According to MACE-MPA-0 (machine-learned potential), spinel CoCr2O4 [Fd-3m] (-1.6% biaxial strain in the (001) plane) has a volume of 11 Å³/atom. In the lab, unstrained CoCr2O4 (Fd-3m) shows a volume of 10.34 Å³/atom (diffraction).
At the GGA-PBE level, a sheet of Nb2SnMoS8 shows a work function of 5.9 eV.
At the DFT-LDA level, ordered W0.25Mo0.75S2 [#25] shows a hole mass (harmonic mean over directions) of 0.762 m_e.
According to GGA-PBEsol, HfTi3O8 [P2] has a calculated band gap of 2.6 eV.
At the r²SCAN level, ordered Mg0.4Cd0.6Te [#160] shows a volume of 35 Å³/atom.
According to GGA-PBE, ZrNiSi4 [R-3m] (remark: doubtful: it includes the strain energy of another functional's geometry) has an energy of formation of -0.4 eV/atom.
At the DFT-LDA level, body-centered cubic Nb (at p = 12 GPa) shows a density of states within about 0.2 eV of the Fermi level of 1.371 states/eV per atom, a mean Fermi velocity of 6.076 10⁵ m/s, a Drude plasma energy (mean over directions) of 10.19 eV and a resistivity times mean free path, ρλ (mean over directions) of 3.579 10⁻¹⁶ Ω m². In the lab, Nb (Im-3m) at ambient pressure shows a plasma energy of 7.21 eV (from infrared Drude fit, optical) and a product of resistivity and mean free path of 3.7 10⁻¹⁶ Ω m² (the empirical constant of Goodman and Kuhn).
According to rVV10, ordered WS1.5Se0.5 [#164] (20% unlike-species pairs, P-3m1 ordering) (remark: doubtful: it includes the strain energy of another functional's geometry) has an energy of formation of -0.8 eV/atom.
According to revPBE, CsCl-type YMg (starting prototype: CsCl) has a volume of 28 Å³/atom. In experiments on it, the volume is 27.37 Å³/atom (diffraction).
At the SevenNet-l3i5 (machine-learned potential) level, Hf2ZrWC4 [C2/m] (-0.5% biaxial strain in the (100) plane) shows an energy relative to the unstrained cell of 0.868 meV/atom and a mean in-plane stress, positive in tension of -2.309 GPa.
According to GGA-PBEsol, a sheet of BiSbS3 (+0.8% biaxial strain in its plane) has an energy relative to the unstrained cell of 0.460 meV/atom and a mean in-plane stress, positive in tension of 0.505 N/m.
At the r²SCAN level, In3AsSb2 [#119] ((001)-plane biaxial strain: +2.25%) shows an energy relative to the unstrained cell of 6.362 meV/atom and a mean in-plane stress, positive in tension of 1.362 GPa.
According to PBE+D3, Te [#221] has a volume of 32 Å³/atom. Experiment gives Te (P3221) a volume of 33.77 Å³/atom (diffraction).
At the GW (G₀W₀@PBE) level, Ba2SnTiO6 [Amm2] (+1% biaxial strain in the (001) plane, other dimensions held) shows a calculated band gap of 3.5 eV.
According to GGA-PBE, ordered Ta0.4Nb0.6N [#187] ((0001)-plane biaxial strain: -0.75%) has a volume of 11 Å³/atom.
At the GGA-PBE level, TaSbS5 [#63] shows a density of states within about 0.4 eV of the Fermi level of 0.622 states/eV per atom.
At the HSE level, Sr2H2ClBr [#99] ([110]–[001] shear strain: +2.25%) shows a calculated band gap of 5.0 eV.
According to PET-OMat-S (machine-learned potential), ordered Sc0.5In0.5N [#166] ((11-20)-plane biaxial strain: +1%) (remark: without LO-TO splitting) has a top optical phonon of 540 cm-1.
At the mBJ level, Sc2GaAlO6 [Cm] (remark: doubtful) shows a hole mass (harmonic mean over directions) of 2.304 m_e.
According to PET-OMat-S (machine-learned potential), WMo2N3 [P-3m1] (-1% uniaxial strain along [0001]) has a volume of 10 Å³/atom.
At the HSE06@PBE level, a 2D form of SnSSe (ε_biax = +3% in plane) shows an ionization energy of 6.8 eV.
According to PBE+U, trirutile WCr2O6 has a lattice constant a of 4.657 Å and a lattice constant c of 9.103 Å. When it is measured, a = 4.58, c = 8.867 Å (tetragonal).
At the GGA-PBE level, Nb2ZrHfO8 [#25] (remark: doubtful: it includes the strain energy of another functional's geometry) shows an energy of formation of -2.8 eV/atom.
At the revPBE level, Zn3S2Se [#44] ((010)-plane biaxial strain: -2%) shows an energy relative to the unstrained cell of 6.003 meV/atom and a mean in-plane stress, positive in tension of -2.322 GPa.